First-principles data

When monoclinic Cs4Fe2O5 in C2/c, #15 is calculated with r2SCAN+U+rVV10, the calculated band gap E_g is 2.92 eV. When tetragonal Fe2LaO7Sr2 in I4/mmm, #139 is calculated with r2SCAN, the calculated band gap E_g is 0.00 eV. We ran HSE06 on orthorhombic O3RbTiTl in Pnma, #62 and found that its calculated band gap E_g is 3.76 eV. When trigonal Mn3Nb6O11 in P-3m1, #164 is calculated with r2SCAN, the calculated band gap E_g is 0.59 eV. When monoclinic InSbSe in P21/m, #11 is calculated with HSE06, the calculated band gap E_g is 1.10 eV. When orthorhombic AgAlCdTe3 in C222, #21 is calculated with HSE06, the calculated band gap E_g is 1.59 eV. When Y6WO12 in R-3 is calculated with r2SCAN, the calculated band gap E_g is 3.49 eV. When Ca3Ir4Ge4 (I-43m) is measured, the band gap is 0 eV (metallic, no gap). We ran r2SCAN on Ca3Ir4Ge4 in I-43m and found that its calculated band gap E_g is 0.00 eV. We ran G0W0 with spin-orbit coupling on rhombohedral In4P4SZn in R3m, #160 and found that its calculated band gap E_g is 1.37 eV. We ran r2SCAN+rVV10 on RbTlSiS3 in C2/m and found that its calculated band gap E_g is 2.68 eV. We ran r2SCAN on tetragonal As2MnO2Ra2Zn2 in I4/mmm, #139 and found that its calculated band gap E_g is 0.00 eV. When cubic Cl6Cs2Re in Fm-3m, #225 is calculated with HSE06, the calculated band gap E_g is 2.96 eV. When BiAuO2 in C2/c is calculated with G0W0 with spin-orbit coupling, the calculated band gap E_g is 2.84 eV. We ran an optimally tuned hybrid with spin-orbit coupling on trigonal Ge2O6Zr in P-31m, #162 and found that its calculated band gap E_g is 6.05 eV. When tetragonal La2Se4Sr in I-42d, #122 is calculated with G0W0 with spin-orbit coupling, the calculated band gap E_g is 3.10 eV. We ran r2SCAN on Ga4SnSb2Te in I-4 and found that its calculated band gap E_g is 0.30 eV. When HgGa2GeAs4 in I-42m is calculated with evGW0, the calculated band gap E_g is 0.50 eV. When orthorhombic La2O4Zn in Pnma, #62 is calculated with an optimally tuned hybrid with spin-orbit coupling, the calculated band gap E_g is 5.11 eV. In experiments on BaNb2O6 (C2221), the band gap is 3.84 eV (powder, diffuse reflectance). When BaNb2O6 in Pbam is calculated with HSE06, the calculated band gap E_g is 4.08 eV. When orthorhombic Hf2N4Th in Pnma, #62 is calculated with HSE06, the calculated band gap E_g is 1.08 eV. When Al2Si2O7 in C2/c is calculated with GW (G0W0@r2SCAN), the calculated band gap E_g is 8.88 eV. We ran HSE06 on orthorhombic CFN2Tb in Cmcm, #63 (remark: 4f levels left out) and found that its calculated band gap E_g is 4.06 eV. When rhombohedral NaS2Sm in R-3m, #166 is calculated with DD-r2SCANH (remark: 4f levels left out), the calculated band gap E_g is 3.77 eV. When GaAl3Sb4 in P-43m is calculated with HSEsol, the calculated band gap E_g is 1.09 eV.